At the MACE-MPA-0 (machine-learned potential) level, Sr2SnBiP2 (P4mm) shows a volume of 30.2 Å³/atom.
At the PET-OMAD-S (machine-learned potential) level, ordered Ta$_{0.5}$Nb$_{0.5}$As$_{0.5}$P$_{0.5}$ (Imm2) shows a volume of 16.3 Å³/atom.
According to SevenNet-0 (machine-learned potential), IrO2 (P42/mnm) has a volume of 11.0 Å³/atom. In experiments on IrO2 (P42/mnm), the volume is 10.68 Å³/atom (diffraction).
At the PBE level, Sr$_{2}$Cu$_{3}$NiAs$_{4}$ (C222) shows a volume of 19.1 Å³/atom.
At the PET-MAD-S 1.6+D3(BJ) (machine-learned potential) level, BiSbTe3 (R3m) shows a volume of 33.9 Å³/atom.
At the PBEsol level, W$_{2}$MoCrN$_{4}$ (Cm) shows a volume of 9.6 Å³/atom.
According to PBE+D3(BJ), 3R-zirconium dichloride has a volume of 20.9 Å³/atom. As measured, ZrCl2 (R3m) has a volume of 21.33 Å³/atom (diffraction).
According to PBE+D3(BJ), WSSe (P3m1) has a volume of 18.6 Å³/atom.
According to PBEsol, PdPb$_{4}$ (Ccce) has a volume of 26.9 Å³/atom.
According to PBE, B2 iron monoaluminide has a volume of 12.0 Å³/atom. In the lab, FeAl (Pm-3m) shows a volume of 12.32 Å³/atom (diffraction).
At the PBE level, ordered GaP$_{0.5}$Sb$_{0.5}$ (P3m1) shows a volume of 25.3 Å³/atom.
According to PET-OMat-S (machine-learned potential), AgCuAu$_{2}$Sn$_{2}$ (Cmcm) has a volume of 19.9 Å³/atom.